Computed values

Calculations on AlMn (space group Pm-3m) with PBEsol yield a magnetic moment per atom of 0.9 μB per atom.
With revPBE, we obtain for FeCoPdNi (space group Pmmm, No. 47) a magnetic moment per atom of 1.4 μB per atom. Measurements on FeCoPdNi (alloy, Fm-3m) find a saturation moment per atom of 1.453 μB (50 K, isothermal magnetization).
With PBEsol, we obtain for CoFe3B4 (space group Pm, No. 6) (-3.6% biaxial strain in the (010) plane, other dimensions held) a magnetic moment per atom of 0.4 μB per atom.
Calculations on CuMnO2 (space group C2/m) with PW91 (remark: not the ground state) yield a magnetic moment per atom of 1.0 μB per atom.
Calculations on LiMnRuO4 (space group Imma) with r2SCAN yield a magnetic moment per atom of 0.3 μB per atom.
Calculations on RuPBr (space group P-6m2, No. 187) (at 0.5 GPa) with LDA yield a magnetic moment per atom of 0.3 μB per atom.
With r2SCAN+rVV10, we obtain for FeRhPtAl (space group Pmmm, No. 47) a magnetic moment per atom of 1.0 μB per atom.
Calculations on BaNi9P5 (space group P63/mmc, No. 194) with PBE yield a magnetic moment per atom of 0.0 μB per atom.
With PBE, we obtain for AuNi4In3 (space group P-6m2, No. 187) a magnetic moment per atom of 0.2 μB per atom.
Calculations on MnPtAlSn (space group F-43m, No. 216) (on the lattice of MnNiAlSn) with PBEsol yield a magnetic moment per atom of 0.9 μB per atom.
With RPBE, we obtain for Pb2FeNbO6 (space group P4/mmm, No. 123) a magnetic moment per atom of 0.4 μB per atom.
With PBE, we obtain for Ca2Fe2Ge (space group C2) a magnetic moment per atom of 0.0 μB per atom.
Calculations on MnCu2Nb2O8 (space group C2/c, No. 15) with PBE+U yield a magnetic moment per atom of 0.2 μB per atom.
Calculations on ordered VS1.5Te0.5 (space group P3m1, No. 156) (on the lattice of Mo2S3Te) with HSEsol yield a magnetic moment per atom of 0.4 μB per atom.
With PBEsol, we obtain for WReS4 (space group P-6m2, No. 187) a magnetic moment per atom of 0.0 μB per atom.
With PBE+U, we obtain for Ag6V2O7 (space group P2/c, No. 13) a magnetic moment per atom of 0.0 μB per atom.
Calculations on Fe3SnGe (space group R3m, No. 160) (-2.25% biaxial strain in the (0001) plane) with PBE yield a magnetic moment per atom of 1.2 μB per atom.
With rev-vdW-DF2, we obtain for MoSn3S8 (space group R-3m) (-3.6% biaxial strain in the (11-20) plane) (remark: doubtful: differences from other cells or methods may come from unequal k-meshes, smearings or other settings) a magnetic moment per atom of 0.1 μB per atom.
With PBE, we obtain for PtCoNi2B2 (space group Fmm2, No. 42) (on the lattice of FeCoNi2B2) a magnetic moment per atom of 0.1 μB per atom.
With PBE, we obtain for a nanosheet of VSnSe4 a magnetic moment per atom of 0.1 μB per atom.
With vdW-DF-cx, we obtain for Mn3Fe3O8 (space group R-3m, No. 166) (remark: not the ground state) a magnetic moment per atom of 1.7 μB per atom.
With PBEsol, we obtain for Mn4AuZn3 (space group P4/mmm) (+1% uniaxial strain along [100]) a magnetic moment per atom of 1.7 μB per atom.
With PBE, we obtain for PtFe3 (space group P4/mmm, No. 123) (on the lattice of MnFe3) a magnetic moment per atom of 2.1 μB per atom. Measurements on unstrained PtFe3 (Cu3Au type, Pm-3m) find a saturation moment per atom of 2.24 μB (0 K, ordered state).
Calculations on Fe3Pd (space group P-6m2, No. 187) with revPBE yield a magnetic moment per atom of 2.0 μB per atom.